PET-OMat-S (machine-learned potential) run on nickel monoaluminide (NiAl) [P6_3/mmc, no. 194] finished: cell volume per atom = 12.5 Å³ per atom [expt.: NiAl (Pm-3m): volume = 11.96 Å³/atom (diffraction)]
GGA-PBE run on Be3MnAu3Hg [R3, no. 146] (remark: doubtful: it includes the strain energy of another functional's geometry) finished: ΔH_f = 0.02 eV per atom
GGA-PBE run on Sn2HfTiO6 [Pmm2, no. 25] (remark: without LO-TO splitting) finished: highest-frequency Γ mode without LO–TO splitting = 760 cm-1
PBE0@PBE run on In4Se3S [P-6m2, no. 187] finished: computed electronic band gap = 1.65 eV
HSE06@PBE run on GeSn5N8 [F-43m, no. 216] finished: computed electronic band gap = 1.46 eV
GGA-PBEsol run on Ti2N2O [Cmc21] (remark: doubtful) finished: reciprocal of the direction-averaged inverse hole effective mass = 1.808 m_0
PET-OMat-S (machine-learned potential) run on Pb2SeTe [R-3m, no. 166] finished: lowest ω_opt(Γ) (< 0 if imaginary) = 21.22 cm-1
GGA-PBEsol run on NiRuAl2 [P4/mmm, no. 123] finished: K_0 = 192 GPa
PBE+U run on La2CoMnO6 [P21/c] finished: ΔH_f = -2.86 eV per atom
GGA-PBEsol run on TaWAl [P-6m2] finished: cell volume per atom = 16.5 Å³ per atom
mBJ run on cubic perovskite calcium zirconium oxide finished: electron effective mass = 0.62 m_0
GGA-PBE run on Zr3NbTi4Si8 [Pmm2] finished: maximum first-shell Ti–neighbour separation r_max = 2.993 Å
revPBE+D3(BJ) run on SrSn2As2 [R-3m, no. 166], -1.6% biaxial strain in the (0001) plane finished: E_strain = 4.690 meV/atom, average in-plane normal stress (+ tensile, − compressive) = -1.768 GPa
r²SCAN run on NbMoGe2Si2 [Pm, no. 6], -0.75% biaxial strain in the (001) plane finished: cell volume per atom = 15.3 Å³ per atom
revTPSS run on Ta3Ru2Al3 [Pmm2] finished: cell volume per atom = 15.4 Å³ per atom
rVV10 run on Sr2BiNbO6 [Pmm2, no. 25] finished: cell volume per atom = 17.1 Å³ per atom
PBE0@PBE run on RbBiO2 [R-3m, no. 166] finished: computed electronic band gap = 2.45 eV
GGA-PBEsol run on BaSrVSnO6 [P3m1, no. 156] (remark: doubtful: it includes the strain energy of another functional's geometry) finished: ΔH_f = -2.32 eV per atom
LDA run on CdBe3SSe3 [R3m, no. 160] finished: K_0 = 79 GPa
GGA-PBE run on SnSiO4 [P2, no. 3], -4.5% uniaxial strain along [010] finished: electron effective mass = 0.45 m_0
PET-OMat-S+D3(BJ) (machine-learned potential) run on CuBiSCl2 [Cmcm, no. 63], -2% uniaxial strain along [100] finished: cell volume per atom = 21.1 Å³ per atom [expt.: unstrained CuBiSCl2 (Cmcm): volume = 21.81 Å³/atom (diffraction)]
GGA-PBE run on IrCuAl6 [P-6m2, no. 187], at 3 GPa finished: computed electronic band gap = 0.00 eV
PBE+D3(BJ) run on In4AsSb3 [P-4m2, no. 115], at 3 GPa finished: cell volume per atom = 31.8 Å³ per atom
GGA-PBEsol run on LaScO3 [P21/m] finished: lowest ω_opt(Γ) (< 0 if imaginary) = 104.1 cm-1, one-third of the trace of the high-frequency dielectric tensor = 4.242, long-wavelength refractive index n_∞ averaged over polarisation directions = 2.059 [expt.: LaScO3 (Pnma): refractive index = 2.15 (film, ellipsometry at 400 nm)]
GGA-PBE run on FePtPdNi [Pmmm, no. 47] finished: lattice constant a = 3.673 Å, unit-cell edge length b = 3.843 Å, unit-cell parameter c = 3.868 Å, ρ_calc = 12.65 g/cm^3, average nearest-neighbor distance ⟨d_NN⟩ = 2.658 Å, shortest Ni–neighbor distance in the first coordination shell = 2.658 Å
GGA-PBE run on TaSi3C2Ge2 [Cmm2], at 5 GPa finished: D(E) averaged from about 0.2 eV below to about 0.2 eV above E_F = 0.333 states/eV per atom
r²SCAN run on Y2TaNbO8 [C2, no. 5], -1.5% uniaxial strain along [010] finished: cell volume per atom = 12.2 Å³ per atom
MACE-MPA-0 (machine-learned potential) run on TiMnN [I-4m2, no. 119] finished: lowest ω_opt(Γ) (< 0 if imaginary) = 140.5 cm-1
HSE06@PBE run on HfZrSi2O8 [I-4m2, no. 119], +2% uniaxial strain along [001] finished: computed minimum direct band gap = 7.213 eV
rev-vdW-DF2 run on h-boron nitride [P6_3/mmc, no. 194], +0.8% uniaxial strain along [11-20] finished: electron effective mass = 0.52 m_0
vdW-DF-cx run on InScO3 [P3m1, no. 156], -1.2% biaxial strain in the (11-20) plane (remark: doubtful) finished: reciprocal of the direction-averaged inverse hole effective mass = 1.253 m_0
HSE run on WVS4 [P-6m2, no. 187] finished: net spin moment = 0.17 μB/atom